Simulation summary

Q: What does HSE06 give for an InSiO₃(112̄0) slab [P3̄1m, No. 162] (4.8 Å film)?
A: The electron affinity is 4.2 eV.

Q: What does PBEsol give for H substituting for O in Li2O [Fm-3m] (1 in 16)?
A: The substitution energy is 7.2 eV.

In the lab, WN (δ, WC-type, P-6m2) shows a formation enthalpy of -24.5 kJ/mol, or -0.127 eV/atom (298 K).
Q: What does r2SCAN+SOC give for NbO-type tungsten mononitride?
A: The formation energy is -0.5 eV/atom.

Task: estimate the r2SCAN result for Cu₃Al [Pmmn, No. 59].
Answer: density of states within about 0.4 eV of the Fermi level 0.294 states/eV per atom

Q: What does vdW-DF2 give for an arsenic-on-phosphorus substitution (As_P) (3-fold site) in Sr₃Ag₂Zn₂P₄ [P3̄m1, No. 164] (1 in 12) (remark: doubtful: it includes the strain energy of another functional's geometry)?
A: The substitution energy is 0.1 eV.

Task: estimate the HSE06 result for an aluminum-on-lead substitution (Al_Pb) in α-lead dioxide (1 in 8) (remark: doubtful: it includes the strain energy of another functional's geometry).
Answer: substitution energy -3.5 eV

Task: estimate the HSE06 result for a V₇Rh(100) slab [I4/mmm, No. 139] (10.4 Å film).
Answer: theoretical band gap 0.0 eV

Q: What does HSE06 give for a Nb₂MoGe₆(001) slab [C222, No. 21] (20.1 Å film) (remark: doubtful: it includes the strain energy of another functional's geometry)?
A: The surface energy is 1.8 J/m2.

Q: What does r2SCAN+SOC give for As substituting for N in Ba2PdCuN [P4/mmm] (1 in 6)?
A: The substitution energy is 0.2 eV.

Task: estimate the r2SCAN+rVV10 result for a beta-strontium cyanamide(112̄0) slab [R3̄m, No. 166] (3.9 Å film).
Answer: theoretical band gap 3.4 eV

Task: estimate the HSE06 result for a lead-on-silicon substitution (Pb_Si) (site 8 of 10) in SnGeSi₁₀ [Pmm2, No. 25] (1 in 20) (remark: doubtful: it includes the strain energy of another functional's geometry).
Answer: substitution energy 1.2 eV

When undoped Li2SrTa2O7 (I4/mmm) is measured, the band gap is 3.9 eV (powder, diffuse reflectance).
Task: estimate the LAK result for a sulfur-on-oxygen substitution (S_O) (5-fold site) in layered perovskite Li₂SrTa₂O₇ [I4/mmm, No. 139] (1 in 14).
Answer: theoretical widest gap near the Fermi level 2.523 eV and theoretical gap between filled and empty levels 2.523 eV

Task: estimate the r2SCAN result for the (100) surface of V7Cr [I4/mmm] (10.4 Å film).
Answer: work function 4.9 eV

Task: estimate the PBEsol result for Se substituting for S in Ag2HgGeS4 [I-42m] (1 in 16).
Answer: substitution energy 0.2 eV

Q: What does PET-MAD-S 1.6 (machine-learned potential) give for the neutral antimony vacancy (V_Sb) in AuSb [Fm3̄m, No. 225] (32-atom cell, Sb-rich)?
A: The formation energy is 0.7 eV.

Task: estimate the r2SCAN result for ZrAuCu [I4mm].
Answer: volume 17 Å³/atom

Task: estimate the r2SCAN-L result for MgYCoCu₃ [R3m, No. 160].
Answer: formation energy -0.2 eV/atom

Q: What does HSE06 give for K2O [P-3m1]?
A: The theoretical band gap is 1.3 eV.

Task: estimate the HSE06 result for a Zr₆PdIn(100) slab [I4/mmm, No. 139] (4.4 Å film).
Answer: work function 4.0 eV

Task: estimate the rMS-RPBEl result for MgZrTiO₅ [C2/m, No. 12] (remark: doubtful).
Answer: hole mass (harmonic mean over directions) 1.234 m_e

Task: estimate the HSE06 result for a zinc-on-gallium substitution (Zn_Ga) in BaMnGa₃ [P4/mmm, No. 123] (1 in 18) (remark: doubtful: it includes the strain energy of another functional's geometry).
Answer: substitution energy 0.6 eV

Task: estimate the PBEsol result for AgInSeTe [R3m, No. 160].
Answer: density of states within about 0.4 eV of the Fermi level 0.286 states/eV per atom

Q: What does PET-OMat-S (machine-learned potential) give for YScMn₂CSi₂ [Cm, No. 8] (remark: without LO-TO splitting)?
A: The highest zone-center phonon is 719 cm-1.

Task: estimate the r2SCAN result for a Pd₃S₂(101̄1) slab [R32, No. 155] (4.4 Å film).
Answer: surface energy 0.7 J/m2